Ca2PbCl6 (space group P-3m1) by GGA-PBE → volume 26.8 Å³/atom
Ga3AlAs3Sb (space group Cm) by GGA-PBEsol → volume 24.1 Å³/atom
Ru4CSi3 (space group R3) by GGA-PBE → volume 12.7 Å³/atom
SrY2CoO5 (space group Immm), (001) in-plane biaxial strain of -1.2% by GGA-PBEsol → volume 12.6 Å³/atom
L21 AuAgZn2 by GGA-PBE → volume 16.1 Å³/atom; vs measured: volume = 15.60 Å³/atom (diffraction)
Al2GaN3 (space group P3m1) by GGA-PBEsol → volume 10.8 Å³/atom
In2GaAlSb4 (space group Cm) by PET-MAD-S 1.6 (machine-learned potential) → volume 32.0 Å³/atom
YRu2P2 (space group I4/mmm) by GGA-PBEsol → volume 15.2 Å³/atom